{"formula": "LiZnSb", "sg": "F-43m, no. 216", "xc": "HSE06+D3", "ΔEf [eV/atom]": -0.45}
{"formula": "SrZnIn3", "sg": "I4mm, no. 107", "xc": "r2SCAN", "product λ⟨ω²⟩ of EPC constant and mean square phonon frequency [meV²]": 41.8, "α²F-weighted log-average phonon energy from r2SCAN [meV]": 10.0}
{"formula": "Nb4NiSi", "sg": "P4/mcc, no. 124", "xc": "r2SCAN", "root mean square Fermi velocity [10⁵ m/s]": 2.20}
{"formula": "cubic RbPbBr3", "sg": "Pm-3m, no. 221", "xc": "r²SCAN+rVV10", "ΔEf [eV/atom]": -1.37}
{"formula": "Cs2HfF6", "sg": "P-3m1, no. 164", "xc": "r²SCAN+rVV10", "B0 [GPa]": 30}
{"formula": "KMgAs", "sg": "P4/nmm, no. 129", "xc": "HSE06", "calculated bandgap energy [eV]": 1.96}
{"formula": "YOI", "sg": "P4/nmm, no. 129", "xc": "HSE06", "calculated bandgap energy [eV]": 4.45}
{"formula": "Y3Al", "sg": "P63/mmc", "xc": "PBE, from the Fermi surface", "⟨ωp⟩ [eV]": 2.92}
{"formula": "scheelite-type CaMoO4", "sg": "I4_1/a, no. 88", "xc": "r2SCAN", "magnetization M [Bohr magnetons per atom]": 0.00}
{"formula": "Cs2GeF6", "sg": "Fm-3m", "xc": "r2SCAN", "static dielectric constant": 5.0}
{"formula": "Pt5TlSi", "sg": "P4/mmm, no. 123", "xc": "r2SCAN", "magnetization M [Bohr magnetons per atom]": 0.00}
{"formula": "Sr2BiI", "sg": "R-3m", "xc": "HSE06", "calculated bandgap energy [eV]": 1.56}
{"formula": "KLiS", "sg": "P4/nmm", "xc": "r2SCAN", "calculated smallest direct gap [eV]": 3.78}
{"formula": "α-TiNBr", "sg": "Pmmn, no. 59", "expt.": "volume 18.26 Å³/atom (diffraction)", "xc": "r²SCAN+D4", "average volume per atom [Å³ per atom]": 18.4}
{"formula": "Sc5Pt9Si7", "sg": "P-6, no. 174", "case": "(12-31) face", "xc": "r2SCAN", "γ_surf [J m⁻²]": 1.71}
{"formula": "KAgTe", "sg": "P63/mmc", "xc": "r²SCAN+rVV10", "ΔEf [eV/atom]": -0.74}
{"formula": "Cs3CoF6", "sg": "Fm-3m", "xc": "HSE06", "calculated smallest direct gap [eV]": 5.49}
{"formula": "CeIn", "sg": "Pmmm", "xc": "r2SCAN", "ρ_calc [g/cm^3]": 7.40, "formation energy ΔEcp relative to the most competing phases [meV/atom]": -30, "cohesion energy [eV/atom]": 3.73, "Fermi-level density of states [per eV per atom]": 1.45}
{"formula": "Sr2TaN3", "sg": "C2/c, no. 15", "xc": "r²SCAN+rVV10", "calculated bandgap energy [eV]": 2.84}
{"formula": "Zr2AgH2", "sg": "I4/mmm", "xc": "PBEsol with the coupling to phonons", "γ [mJ/(mol K²)]": 12.00}
{"formula": "Pt5InSi", "sg": "P4/mmm, no. 123", "xc": "r2SCAN", "ΔEf [eV/atom]": -0.60}
{"formula": "CsPbI3", "sg": "Cmcm, no. 63", "xc": "r²SCAN+rVV10", "me* [m0]": 0.38}
{"formula": "Heusler Pd2ZrAl", "xc": "r2SCAN", "ρ_calc [g/cm^3]": 8.30, "formation energy ΔEcp relative to the most competing phases [meV/atom]": 27, "cohesion energy [eV/atom]": 5.20, "Fermi-level density of states [per eV per atom]": 0.64}
{"formula": "La3In", "sg": "P6_3/mmc, no. 194", "expt.": "La3In (Pm-3m): volume 32.88 Å³/atom (diffraction)", "xc": "PBE", "average volume per atom [Å³ per atom]": 32.9}
{"formula": "antiperovskite Sc3InN", "xc": "PBEsol", "relative temperature coefficient of the electron-phonon resistivity, d(ln ρ)/dT, at room temperature [% per K]": 0.43}
{"formula": "half-Heusler ScPtSb", "sg": "F-43m, no. 216", "case": "(111) face", "xc": "r²SCAN+rVV10", "remark": "may be polar", "γ_surf [J m⁻²]": 1.74}
{"formula": "ordered Ga0.25Al0.75", "sg": "Pm-3m, no. 221", "xc": "PBEsol, quasi-harmonic to first order", "average linear thermal expansion coefficient at room temperature (PBEsol) [×10⁻⁶ K⁻¹]": 24.6, "average Grüneisen parameter at room temperature (PBEsol)": 2.20}
{"formula": "Ca2YNbO6", "sg": "P2_1/c, no. 14", "xc": "r2SCAN", "ω_max(Γ) without LO-TO splitting [cm⁻¹]": 768, "position of the strongest Raman peak between 120 and 400 cm⁻¹ [cm⁻¹]": 262, "Raman scattering efficiency of the strongest peak in the 120–400 cm⁻¹ range [10⁻⁹ per cm and steradian]": 38.8, "combined scattering efficiency of all Raman peaks from 120 to 400 cm⁻¹ (longitudinal optical phonons omitted) [10⁻⁹ per cm and steradian]": 160.0, "area of the most intense Raman band in the 120–400 cm⁻¹ range as a percentage of the full-spectrum area [%]": 9}
{"formula": "NaInO2", "sg": "R-3m, no. 166", "xc": "r2SCAN", "average volume per atom [Å³ per atom]": 12.4}
{"formula": "Ba2TaN3", "sg": "C2/c, no. 15", "xc": "r²SCAN+rVV10", "B0 [GPa]": 70}
{"formula": "PtHg", "sg": "P4/mmm", "xc": "r2SCAN", "ΔEf [eV/atom]": -0.01}
{"formula": "Pt4Si", "sg": "P4/nmm, no. 129", "case": "(111) face", "xc": "r2SCAN", "electron work function [eV]": 5.21}